triclinic ordered Cr4Al0.5In0.5 (P-1) / r²SCAN (remark: not the ground state; doubtful) / mean nearest-neighbour (NN) distance of indium for a coordination number of 14 2.740 Å
monoclinic GdSiO (C2/m), -1% strain applied along the [11-20] axis / r²SCAN / calculated E_gap 0.7 eV
orthorhombic Nb2H (C222) / r²SCAN / density of states within about 0.2 eV of the Fermi energy 0.570 states/eV per atom / mean Fermi speed 5.009 10⁵ m/s / polarization-averaged intraband plasma energy 6.001 eV / direction-averaged ρλ 8.652 10⁻¹⁶ Ω m²
tetragonal Ga2At3 (I41/amd), -1.5% biaxial strain parallel to (110) / r²SCAN / unit cell dimension a 6.689 Å / unit-cell parameter c 16.67 Å / crystallographic density D_x 6.856 g/cm³ / nearest-neighbor distance averaged over all atoms 3.335 Å / shortest At–neighbor distance in the first coordination shell 3.324 Å / largest At–ligand distance in the first coordination shell 3.436 Å
hexagonal Al2Y (P6/mmm), -2% biaxial strain parallel to (0001) / GGA-PBEsol / lowest optical-branch frequency at the BZ center (negative for an imaginary mode) 146.9 cm-1
monoclinic Y2Si2S7 (C2/m) / GGA-PBEsol / isotropic aggregate V_S 2.734 km s⁻¹ / Θ_D (elastic) 316.9 K
monoclinic KFr2IBr2 (C2/m) / GGA-PBEsol / orientationally averaged electronic relative permittivity ε_r,∞ 2.839 / polarization-averaged long-wavelength refractive index 1.685
orthorhombic LiInK2TeSe (I212121), cell parameters taken from K2NaLiTeSe / DFT-LDA / calculated E_gap 0.0 eV
tetragonal TaTi2LuO8 (I-4m2) / PET-OMat-S+D3(BJ) (machine-learned potential) (remark: without LO-TO splitting) / highest phonon wavenumber at q = 0 (without LO–TO splitting) 901 cm-1
cubic GaFe (Pm-3m) / WC (remark: without LO-TO splitting) / highest phonon wavenumber at q = 0 (without LO–TO splitting) 259 cm-1
hexagonal ordered W0.5Mo0.5S2 (P-6m2) / DFT-LDA / calculated min. direct gap 1.481 eV [experiment: W0.5Mo0.5S2 (alloy, P63/mmc): smallest direct gap 1.92 eV (80 K, reflectance)]
Si2Te3S (C2) / TASK / average electron effective mass 0.86 m_0
tetragonal Fe2Pt5Ni (I4/mmm) / PBEsol+SOC / density of states within about 0.2 eV of the Fermi energy 1.056 states/eV per atom / maximum local spin moment 3.144 μB / largest magnitude of the atomic orbital moment μ_L 0.076 μB
Ti2NbZn (Fm-3m) / HSE / calculated E_gap 0.0 eV
tetragonal Fe2C (I4/mcm) / HSE (remark: doubtful) / average volume per atom 9 Å³/atom
tetragonal CuAg2KO2 (I4/mmm), cell parameters taken from KNa2CuO2 / GGA-PBEsol / calculated E_gap 0.0 eV
rhombohedral PdNi5 (R32) / HSE / calculated E_gap 0.0 eV
monoclinic AlGaS2Se (Cm), +1% biaxial strain parallel to (100) / QSGW / calculated min. direct gap 4.049 eV
tetragonal SnHgAg2S4 (I-42m) / r²SCAN / average volume per atom 25 Å³/atom
tetragonal Lu2MgSiO6 (I4/m) / DD-r2SCANH / calculated min. direct gap 6.585 eV
cubic NbTiK2O6 (Fm-3m) / PET-OMAD-S (machine-learned potential) / aggregate compressional wave velocity V_P 8.307 km s⁻¹ / isotropic aggregate V_S 4.761 km s⁻¹ / Θ_D (elastic) 681.5 K
rhombohedral InLiSe2 (R-3m) / PBEsol on HSE06 bands with spin–orbit coupling / isotropic average of the electron mobility at T = 300 K 73.97 cm²/(V s) / mobility of electrons within the basal plane at T = 300 K 79.29 cm²/(V s) / c-axis electron mobility μ_n (300 K) 63.33 cm²/(V s) / 300 K hole mobility μ_p, avg. over crystal directions 12.57 cm²/(V s) / hole mobility perpendicular to the c axis at 300 K 15.91 cm²/(V s) / μ_h,c (300 K) 5.894 cm²/(V s) [experiment: InLiSe2 (orthorhombic, Pna21): electron mobility 137 cm²/(V s)]
monoclinic Al2B4AsP5 (Cm) / PET-OMat-S (machine-learned potential) / G_Hill 82.68 GPa / E_VRH 198.8 GPa / highest Γ-point phonon frequency of the simulation cell 721.4 cm-1 / mixing energy relative to AlB2As3 and AlB2P3 in the P3m1 structure 0.960 meV/atom / isotropic Poisson ratio (VRH) 0.203 / estimated Vickers hardness (empirical correlation) 12.48 GPa
rhombohedral Ga2In3P3Sb2 (R3m), +1% strain applied along the [1-100] axis / PET-OMat-S+D3(BJ) (machine-learned potential) / total energy per atom referenced to zero strain 0.478 meV/atom / uniaxial stress (+ tensile, − compressive) 0.572 GPa
rhombohedral MoZnCdMgO6 (R3) / SevenNet-l3i5 (machine-learned potential) / G_Hill 52.07 GPa / E_VRH 136.9 GPa / second-order elastic constant C11 224.2 GPa / second-order elastic constant C12 106.8 GPa / second-order elastic constant C13 75.49 GPa / second-order elastic constant C33 166.2 GPa
orthorhombic Ge (Cmmm) / MACE-MPA-0 (machine-learned potential) / average volume per atom 20 Å³/atom [experiment: Ge (Fd-3m): volume 22.63 Å³/atom (298 K, diffraction)]
δ-WN (P-6m2), shear strain of +2.25% between the [0001] and [1-100] directions / HSE (remark: without LO-TO splitting) / highest phonon wavenumber at q = 0 (without LO–TO splitting) 525 cm-1
chalcopyrite SnZnP2, +1.5% strain applied along the [110] axis / r²SCAN (remark: without LO-TO splitting) / highest phonon wavenumber at q = 0 (without LO–TO splitting) 352 cm-1
orthorhombic ordered AlP0.8As0.2 (Imm2) / HSE / calculated E_gap 2.1 eV
rhombohedral GaZn2Ag (R3m) / r²SCAN / average volume per atom 16 Å³/atom
rhombohedral ZnCd2BeTe4 (R3m), +1% biaxial strain parallel to (0001) / r²SCAN / total energy per atom referenced to zero strain 1.530 meV/atom / half-trace of the in-plane stress tensor (compression negative) 0.794 GPa
BeZnGe2N4 (I-4) / GGA-PBEsol / lowest optical-branch frequency at the BZ center (negative for an imaginary mode) 197.3 cm-1 / orientationally averaged electronic relative permittivity ε_r,∞ 5.704 / polarization-averaged long-wavelength refractive index 2.388 / extraordinary minus ordinary refractive index 0.029